DFT results

When unstrained Sn (I41/amd) is measured, the band gap is 0 eV (a metal, no gap). Within MS0, white tin (Sn) (-1% biaxial strain in the (110) plane) is found to have a computed electronic band gap of 0.00 eV.

MgLaCu [P4/nmm] was studied in HSE06, where its computed electronic band gap equals 0.00 eV.